Simulation summary

[HSE06] NbNi₂Si₃ (P4̄m2): cell volume per atom = 14.0 Å³ per atom
[PBEsol] Ba₂HFBr₂ (P4̄m2): cell volume per atom = 24.2 Å³ per atom
[PBEsol] ordered Ba₁.₅Sr₀.₅Ag₂Te₃ (Cm): cell volume per atom = 31.2 Å³ per atom
[MS0] RbSrCO3F (P-6m2), +1% biaxial strain in the (10-10) plane: cell volume per atom = 17.1 Å³ per atom [measured: unstrained RbSrCO3F (P-6m2): volume 16.65 Å³/atom (293 K, diffraction)]
[PBEsol] Sr₃Al₂As₄ (C2/c): cell volume per atom = 26.3 Å³ per atom
[SOGGA] CsKPdGe2 (P-6m2), -1% biaxial strain in the (10-10) plane: cell volume per atom = 40.2 Å³ per atom
[vdW-DF2] germanium dioxide (I4̄): cell volume per atom = 18.1 Å³ per atom [measured: GeO2 (P42/mnm): volume 9.23 Å³/atom (diffraction)]
[r²SCAN] VIrNi (P63/mmc): cell volume per atom = 12.5 Å³ per atom
[PBEsol] MoGeSi (P6̄2m): cell volume per atom = 14.9 Å³ per atom
[r²SCAN] Na₂CdSSe (Cm): cell volume per atom = 23.7 Å³ per atom
[optB88-vdW] RuRh₂Ga₃ (P4/mmm): cell volume per atom = 14.1 Å³ per atom
[r²SCAN] lanthanum nickel borocarbide (I4/mmm): cell volume per atom = 11.6 Å³ per atom
[r²SCAN] K₂AlF₆ (P3̄m1): cell volume per atom = 13.6 Å³ per atom
[PBEsol] Nb₄WCN₄ (P6̄m2): cell volume per atom = 10.6 Å³ per atom
[PET-OMat-S (machine-learned potential)] V₈Au (I4/mmm), +2% (001) biaxial strain: cell volume per atom = 14.2 Å³ per atom
[PET-OMAD-S (machine-learned potential)] SrCa₃Pt (Pm3̄m): cell volume per atom = 35.9 Å³ per atom
[PBEsol] ordered Ga₀.₈₇₅Al₀.₁₂₅N (P3m1): cell volume per atom = 11.3 Å³ per atom
[GAM] delta-AuSn (P63/mmc), -0.5% uniaxial strain along [0001]: cell volume per atom = 25.9 Å³ per atom [measured: unstrained AuSn (P63/mmc): volume 22.35 Å³/atom (diffraction)]
[rSCAN] RhPt (R3̄m): cell volume per atom = 14.5 Å³ per atom
[r²SCAN] SrMg₂CuGa (I4mm): cell volume per atom = 23.1 Å³ per atom
[MACE-MPA-0 (machine-learned potential)] ordered Cd₀.₆₂₅Zn₀.₃₇₅Se₀.₅Te₀.₅ (R3m): cell volume per atom = 30.9 Å³ per atom
[r²SCAN] Cs2LiRhBr6 (P-3m1): cell volume per atom = 31.8 Å³ per atom
[r²SCAN] Sn₂Pb₃Si₃ (Amm2): cell volume per atom = 31.1 Å³ per atom
[r²SCAN] Ir₂CuZn₄ (Cmmm): cell volume per atom = 14.5 Å³ per atom